Simulation summary

According to HSEsol, copper cobalt tin selenide in #42 has a largest spin moment on one atom of 2.386 μB.

At the r2SCAN level, hexagonal cadmium telluride shows an elastic constant C33 of 70.30 GPa, an elastic constant C44 of 11.43 GPa, a Poisson's ratio (Hill average) of 0.349, a longitudinal speed of sound in a polycrystal of 3.218 km/s, a transverse speed of sound in a polycrystal of 1.551 km/s and an elastic Debye temperature of 158.3 K. In the lab, CdTe (F-43m) shows a Debye temperature of 160 K (calorimetric, limit T to 0 K). In the lab, CdTe (zincblende, F-43m) shows a Poisson's ratio of 0.41, a longitudinal speed of sound of 3.4 km/s (300 K) and a transverse speed of sound of 1.7 km/s (300 K).

At the GFN1-xTB (tight binding) level, ordered Sn0.1Ge0.9 in #44 (under 4 GPa) shows a volume of 23.7 Å³/atom.

According to PBE, AlGa3Sb3As in #8 has a volume of 28.7 Å³/atom.

At the AM05 level, TaSiC2 in #156 shows a volume of 12.2 Å³/atom.

At the LDA level, LaCu2 in #191 shows a density of states within about 0.2 eV of the Fermi level of 0.589 states/eV per atom and a mean Fermi velocity of 5.553 10⁵ m/s.

At the PET-OMAD-S (machine-learned potential) level, dicalcium nitride in #166 (under 1.5 GPa) shows a volume of 22.3 Å³/atom. In experiments on Ca2N (R-3m) at ambient pressure, the volume is 24.02 Å³/atom (298 K, diffraction).

According to r²SCAN0, w-boron nitride has a calculated smallest direct gap of 11.14 eV. Measurements on BN (hexagonal layered, P63/mmc) find a smallest direct gap of 6.36 eV (film, 300 K, photocurrent excitation spectroscopy).

According to PBE, Ti3VO8 in P2/m has a lattice constant a of 4.642 Å, a lattice constant b of 2.935 Å, a lattice constant c of 9.289 Å, a density of 4.232 g/cm³, a mean distance to the nearest neighbour of 1.946 Å and a β of the conventional cell of 90.23 °.

At the PBE+D3(BJ) level, Bi2Sb4Se2Te7 in #12 shows a lattice constant a of 22.09 Å, a lattice constant b of 4.243 Å, a lattice constant c of 10.18 Å, a density of 7.023 g/cm³, a mean distance to the nearest neighbour of 3.003 Å and a β of the conventional cell of 104.1 °.

According to rev-vdW-DF2, Ga2NP in #164 has a density of 5.745 g/cm³, a mean distance to the nearest neighbour of 2.303 Å, a lattice constant a of 3.123 Å, a lattice constant c of 6.309 Å and a mean distance from the Ga site to its 3 nearest neighbours of 2.198 Å.

At the HSE06@PBE level, c-boron phosphide (-1% uniaxial deformation along [110]) shows a calculated smallest direct gap of 4.135 eV. As measured, BP (F-43m) has a smallest direct gap of 4.25 eV (film, photo- and electroreflectance).

At the PET-OMat-S+D3(BJ) (machine-learned potential) level, YScGaN3 in #156 (biaxial ε_∥ = +0.75%, (0001) plane) shows an energy relative to the unstrained cell of 1.772 meV/atom and a mean in-plane stress, positive in tension of 3.116 GPa.

At the BLYP level, Tl2VCS in #187 shows a calculated band gap of 0.00 eV.

At the WC level, FeCoNi in Imm2 shows a net magnetic moment of 1.61 μB/atom. In experiments on Fe0.333Co0.333Ni0.333 (alloy, Fm-3m), the saturation moment per atom is 1.702 μB (5 K, SQUID magnetometry).

At the PBEsol level, AgAuO in Cmme shows a volume of 17.1 Å³/atom.

At the SCAN level, ScCu2InO4 in #164 shows a calculated smallest direct gap of 1.787 eV.

At the WC level, a 2D sheet of NiClI shows a lowest optical phonon at the zone centre (negative if imaginary) of 111.8 cm⁻¹.

According to LDA, a 2D sheet of AsSbSTe2 (remark: doubtful) has an ionization energy of 5.95 eV.

According to r2SCAN, Mo2GaC MAX phase in P63/mmc has a density of states within about 0.2 eV of the Fermi level of 0.537 states/eV per atom.

At the LDA level, AgCuAl2 in P4/mmm shows a calculated band gap of 0.00 eV.

At the PBE+D3(BJ) level, ordered InSe0.5S0.5 in #11 shows a volume of 24.6 Å³/atom.

At the r²SCAN+D3(BJ) level, Ga2AlAs3 in #156 (same cell size and shape as Ga2AlP3) shows a mean electron effective mass of 0.34 m_e.

At the LDA level, tantalum nitride in #189 shows a density of states within about 0.2 eV of the Fermi level of 0.098 states/eV per atom.